Calculated properties

Calculations on B2 NiAl [Pm-3m] (at 7.5 GPa) with GGA-PBEsol yield a DOS near EF (about ±0.2 eV) of 0.398 states/eV per atom, an avg. Fermi velocity vF of 7.511 10⁵ m/s, a G_Hill of 88.63 GPa, a Young's modulus (Voigt–Reuss–Hill average) of 232.5 GPa, an elastic stiffness coefficient c11 of 261.0 GPa and an elastic stiffness coefficient c12 of 178.3 GPa. In experiments on NiAl (Pm-3m) at ambient pressure, the shear modulus is 71.5 GPa (polycrystal, 295 K). In experiments on NiAl (B2, Pm-3m) at ambient pressure, the Young's modulus is 206 GPa and the C12 is 143 GPa (single crystal, 298 K). In experiments on NiAl (Pm-3m) at ambient pressure, the C11 is 199 GPa.

With r²SCAN, we obtain for CaPd2P2 (calcium palladium phosphide) [I4/mmm, No. 139] an out-of-plane (c-axis) ρλ product of 9.574 10⁻¹⁶ Ω m².

With PBEsol+U, we obtain for half-Heusler ZnLiAs (at 4 GPa) a theoretical energy band gap of 0.92 eV. As measured, ZnLiAs (F-43m) at ambient pressure has a band gap of 1.5 eV (direct).

With SevenNet-0 (machine-learned potential), we obtain for the Ti-Nb-Al compound TiNbAl2 [I-4m2, No. 119] an E_form of -0.35 eV/atom.

With GGA-PBE, we obtain for fcc Pb (remark: doubtful) a DOS near EF (about ±0.4 eV) of 0.506 states/eV per atom.

Calculations on the Sr-Al compound SrAl4 [Fmmm, No. 69] with LDA yield a DOS near EF (about ±0.4 eV) of 0.293 states/eV per atom.

With GGA-PBE, we obtain for B2 RuTi a DOS near EF (about ±0.4 eV) of 0.298 states/eV per atom.

Calculations on LiNi2Si [Fm-3m] with GGA-PBEsol yield an average volume per atom of 10.3 Å3/atom.